Simulation summary

Q: What does WC give for the (100) surface of Ag2S3 (Fdd2) (film thickness 9.0 Å)?
A: The EA is 4.7 eV.

Task: estimate the HSE06 hybrid DFT result for W2AlInO8 (Cm).
Answer: energy relative to the composition-weighted average of WAlO4 and WInO4 in their C2/m forms 19.39 meV per atom

Task: estimate the r2SCAN+D3(BJ) result for Sc_Zr in K2NiF4-type Ba2ZrO4 (substituted fraction x = 1/5).
Answer: M_tot per cell 0.989 Bohr magnetons and largest local spin magnetic moment μ_spin 0.188 Bohr magnetons

Q: What does r2SCAN meta-GGA give for the (110) surface of Ru2Ir3Zn (P4/mmm) (film thickness 3.8 Å)?
A: The DOS near EF (about ±0.2 eV) is 1.656 states/eV per atom.

Task: estimate the HSE06 hybrid DFT result for the (010) surface of TlNi3O6 (C2/m) (12.7 Å film).
Answer: EA 5.1 eV

Task: estimate the PET-OMat-S (machine-learned potential) result for CdHg3S2SeTe (Amm2).
Answer: polycrystalline transverse sound velocity 1.407 km s⁻¹ and θD from elastic constants 151.4 K

Q: What does r2SCAN meta-GGA give for the (110) surface of CoPt2Ni4 (C2/m) (film thickness 10.0 Å)?
A: The DOS near EF (about ±0.2 eV) is 1.033 states/eV per atom, the degree of spin polarisation around EF is -71.54 % and the largest local spin magnetic moment μ_spin is 2.151 Bohr magnetons.

Task: estimate the DFT (PBEsol) result for the (11-20) surface of Mg2LaAu4Zn (R-3m) (6.8 Å film).
Answer: DOS near EF (about ±0.2 eV) 0.607 states/eV per atom

Task: estimate the LDA+SOC result for α-NiMoO4.
Answer: largest local spin magnetic moment μ_spin 1.473 Bohr magnetons and maximum on-site orbital magnetic moment (absolute value) 0.173 Bohr magnetons
Experimentally, NiMoO4 (C2/m) has an ordered moment of 1.62 μB (for Ni, 1.5 K, neutron powder diffraction).

Task: estimate the DFT-LDA result for ScAlGe (Cmcm).
Answer: DOS near EF (about ±0.2 eV) 0.316 states/eV per atom

Task: estimate the MACE-MPA-0 (machine-learned potential) result for Zr3TiAs4 (P3m1) (remark: without LO-TO splitting).
Answer: highest optical phonon frequency at Γ 234 1/cm

Task: estimate the PBEsol+D3(BJ) result for CsHg2TlTe2Se2 (C2).
Answer: strong optical absorption onset E_onset at 10 μm⁻¹ 1.592 eV, R(589 nm) 38.48 %, real part of the complex refractive index at 589 nm 3.720, absorption index k at 589 nm 1.382, real part of the complex refractive index at 193 nm 1.475 and absorption index k at 193 nm 1.722

Task: estimate the r2SCAN meta-GGA result for C_N⁰ (site 3 of 3) in Zr4CN3 (P-1) (cell size N_atoms = 32).
Answer: DOS near EF (about ±0.4 eV) 0.268 states/eV per atom

Q: What does HSE03 give for the (100) surface of CaAuCuGe2 (I-4m2) (film thickness 8.5 Å)?
A: The calculated band gap Eg is 0.0 eV.

Task: estimate the DFT (PBEsol) result for the (11-20) surface of CsYMnBr6 (P312) (film thickness 3.5 Å).
Answer: EA 3.4 eV

Q: What does PET-MAD-S 1.6 (machine-learned potential) give for PdBiAs (P213)?
A: The frequency of the lowest Γ-point optical mode (negative values denote imaginary frequencies) is 48.52 1/cm.

Q: What does rSCAN give for Br_S (site 3 of 3) in Cd5ZnS5Se (R3) (substituted fraction x = 1/10) (remark: doubtful: it includes the strain energy of another functional's geometry)?
A: The ΔE_sub is 1.1 eV.

Task: estimate the CAM-B3LYP result for Mo_Nb in KNaLaNbO5 (P4/nmm) (substituted fraction x = 1/4) (remark: doubtful).
Answer: calculated largest gap near EF 5.677 eV

Q: What does r2SCAN meta-GGA give for Al_Ti in a sheet of HfTi2Te6 (substituted fraction x = 1/8)?
A: The ΔE_sub is 1.6 eV.

Q: What does HSE12 give for Hg2MgZn3SSe5 (Cm)?
A: The calculated band gap Eg is 1.9 eV.

Q: What does r2SCAN meta-GGA give for the (100) surface of H2V2O5 (C2/m) (film thickness 6.0 Å)?
A: The slab thickness d between the centres of the outermost atoms is 4.757 Å and the shortest nearest-neighbor distance is 1.002 Å.

Task: estimate the BEEF-vdW result for Ga_Mn in orthorhombic MnAl6 (substituted fraction x = 1/4) (remark: doubtful: it includes the strain energy of another functional's geometry).
Answer: ΔE_sub 2.6 eV

Q: What does HSE06 hybrid DFT give for LiBa4Bi3O12 (Im-3m)?
A: The lattice parameter a is 8.481 Å, the mass per unit volume is 7.486 g cm⁻³, the mean nearest-neighbour (NN) spacing is 2.248 Å and the average bond length from Ba to its 12 closest atoms is 3.000 Å.

Q: What does DFT-LDA give for ZrNb2Te6 (C2/m) (remark: doubtful: it includes the strain energy of another functional's geometry)?
A: The enthalpy of formation is -0.6 eV/atom.